When monoclinic Ca1 Hf1 Rb2 Se4 (#12) is calculated with GGA-PBEsol, the bulk modulus is 39 GPa.
We ran MACE-MPA-0 (machine-learned potential) on KTlAg6Se4 (Cm) and found that its bulk modulus is 27 GPa.
When monoclinic Bi1 In1 Se3 (#12) is calculated with DFT-LDA, the bulk modulus is 41 GPa.
We ran GGA-PBE on Al1 As1 and found that its bulk modulus is 67 GPa. In experiments on it, the bulk modulus is 74 GPa (zincblende).
We ran MACE-MPA-0 (machine-learned potential) on triclinic H4 Li4 O10 S1 Se1 (#1) and found that its bulk modulus is 32 GPa.
We ran GGA-PBEsol on ZnCdIn4O8 (F-43m) and found that its bulk modulus is 144 GPa.
We ran PET-OMAD-S (machine-learned potential) on tetragonal Ge1 Se4 Tl2 Zn1 (#121) and found that its bulk modulus is 31 GPa.
When ZnCdHg2S4 (P-42m) is calculated with GGA-PBE, the bulk modulus is 56 GPa.
When Ga2Al3P2As3 (Cm) is calculated with PET-OMat-S (machine-learned potential), the bulk modulus is 70 GPa.
We ran r2SCAN meta-GGA on tetragonal Pd1 Pt1 S2 (#98) and found that its bulk modulus is 127 GPa.
When NiAgIn3 (P3m1) is calculated with GGA-PBE, the bulk modulus is 68 GPa.
When Mg3ZnSe4 (P-43m) is calculated with GGA-PBEsol, the bulk modulus is 52 GPa.
When orthorhombic ordered Sn₀.₅Ge₀.₅O₂ (#65) is calculated with GGA-PBE, the bulk modulus is 188 GPa.
When Cs5AgSeS2 (Cm) is calculated with PET-OMAD-S+D3(BJ) (machine-learned potential), the bulk modulus is 15 GPa.
We ran r2SCAN meta-GGA on Li2MgBi (P4/mmm) and found that its bulk modulus is 33 GPa.
When monoclinic ordered W₀.₅Mo₀.₅Te₂ (#8) is calculated with SevenNet-0+D3(BJ) (machine-learned potential), the bulk modulus is 50 GPa.
When tetragonal ordered Ta₀.₅Nb₀.₅S₄ (#89) is calculated with SevenNet-l3i5 (machine-learned potential), the bulk modulus is 55 GPa.
We ran PET-OMat-S (machine-learned potential) on monoclinic Al2 As3 Ga6 In4 Sb9 (#8) and found that its bulk modulus is 45 GPa.
When tetragonal Ag1 Se1 Te2 (#139) is calculated with PET-OMAD-S (machine-learned potential), the bulk modulus is 62 GPa.
We ran rigid-ion Morse (force field) on CoSnO3 (R3c) (remark: not the ground state) and found that its bulk modulus is 174 GPa.
When orthorhombic Al1 As2 K2 Na1 (#72) is calculated with PET-OMat-S (machine-learned potential), the bulk modulus is 21 GPa.
We ran r2SCAN+rVV10 on delafossite AgInO₂ (#166) and found that its bulk modulus is 132 GPa.
We ran GGA-PBE on orthorhombic ordered Zr₁.₅Ti₀.₅N (#38) and found that its bulk modulus is 179 GPa.
We ran BLYP on cubic Cs2 I6 Pt1 (#225) and found that its bulk modulus is 11 GPa.
We ran MACE-MPA-0 (machine-learned potential) on orthorhombic Ge1 O4 Zr1 (#65) and found that its bulk modulus is 196 GPa. As measured, Ge1 O4 Zr1 (I41/a) has a bulk modulus of 238 GPa (high-pressure angle-dispersive powder X-ray diffraction).
When Y4CaCdSe8 (F-43m) is calculated with GGA-PBEsol, the bulk modulus is 54 GPa.
We ran SevenNet-0+D3(BJ) (machine-learned potential) on monoclinic Bi2 Sb2 Se1 Te5 (#12) and found that its bulk modulus is 39 GPa.
When rhombohedral Cd3 Se1 Te3 Zn1 (#160) is calculated with SevenNet-0 (machine-learned potential), the bulk modulus is 35 GPa.
We ran SevenNet-l3i5 (machine-learned potential) on Ga5Sb4Bi (R3m) and found that its bulk modulus is 24 GPa.
We ran EAM (force field) on cubic Pd1 Pt3 (#221) and found that its bulk modulus is 284 GPa.
When orthorhombic Cd4 Mg4 S4 Se1 Te3 (#44) is calculated with PET-OMAD-S (machine-learned potential), the bulk modulus is 47 GPa.
We ran MACE-MPA-0 (machine-learned potential) on monoclinic Mo1 N6 Nb1 W1 Zr3 (#8) and found that its bulk modulus is 275 GPa.